DFT results

MS-B86bl gives SrLaAg2Ga2 (P-3m1) (-1.2% uniaxial strain along [11-20]) a computed VBM–CBM gap of 0.00 eV.
DFT-PBEsol gives ruthenium aluminide (RuAl) (P2/m, No. 10) a computed VBM–CBM gap of 0.00 eV. When RuAl (Pm-3m) is measured, the band gap is 0 eV (metallic, no gap).
DFT-HSE06 predicts that intermetallic Ti3Mo2 (R-3m, No. 166) (-1% biaxial strain in the (0001) plane) has a computed VBM–CBM gap of 0.00 eV.
rSCAN gives intermetallic Co3GaAl2 (P4/mmm, No. 123) a computed VBM–CBM gap of 0.00 eV.
r2SCANh predicts that Cs2OsO2Cl4 (C2/m, No. 12) has a computed VBM–CBM gap of 2.99 eV.
HISS predicts that intermetallic ZrAu2In (Pmmm, No. 47) (on the lattice of ZrIr2In) has a computed VBM–CBM gap of 0.00 eV.
GW (G0W0@PBE) predicts that scandium aluminum nitride (Sc2AlN3) (C2/m, No. 12) has a computed VBM–CBM gap of 1.31 eV.
DFT-PBEsol predicts that TiPtSi (F-43m) (-0.5% biaxial strain in the (001) plane) has a computed VBM–CBM gap of 0.87 eV.
DFT (LDA) gives PbCdSn2Te2Se2 (Pmmm, No. 47) a computed VBM–CBM gap of 0.00 eV.
PBEsol+DMFT predicts that Mn3Co4Pb (I4/mmm) has a computed VBM–CBM gap of 0.00 eV.
DFT-r2SCAN gives intermetallic TaRu3Al2 (P4/mmm, No. 123) a computed VBM–CBM gap of 0.00 eV.
DFT (LDA) predicts that ZnAc2O4 (I4/mmm) has a computed VBM–CBM gap of 0.59 eV.
HISS predicts that SbLaO3 (R3m, No. 160) has a computed VBM–CBM gap of 5.25 eV.
DFT-HSE06 gives WRh5Al4 (P4/mmm) a computed VBM–CBM gap of 0.00 eV.
N12 predicts that tantalum aluminum carbide (Ta3AlC2) (P63/mmc, No. 194) (+1% uniaxial strain along [1-100]) has a computed VBM–CBM gap of 0.00 eV.
DFT-HSE06 predicts that cesium rubidium palladium hydride (CsRb3Pd2H8) (P-4, No. 81) has a computed VBM–CBM gap of 4.29 eV.
r2SCANh gives NaLiCdO2 (P3m1) (+3% biaxial strain in the (11-20) plane) a computed VBM–CBM gap of 2.09 eV.
BEEF-vdW gives platinum nickel germanide (PtNiGe) (P4/nmm, No. 129) a computed VBM–CBM gap of 0.00 eV.
DFT-PBEsol predicts that W8Al3Ga (Immm) has a computed VBM–CBM gap of 0.00 eV.
DFT-PBEsol gives PdNiGe2Si2 (R-3m) a computed VBM–CBM gap of 0.00 eV.
vdW-DF3-opt2 gives scandium aluminate (ScAlO3) (R3c, No. 161) a computed VBM–CBM gap of 4.73 eV.
PBEsol+DMFT predicts that TaMoCuPt (Pmmm) has a computed VBM–CBM gap of 0.00 eV.
DFT-HSE06 predicts that intermetallic TiTaW4 (Cmmm, No. 65) has a computed VBM–CBM gap of 0.00 eV.
HISS predicts that copper germanium telluride (Cu2GeTe3) (Imm2, No. 44) has a computed VBM–CBM gap of 0.00 eV.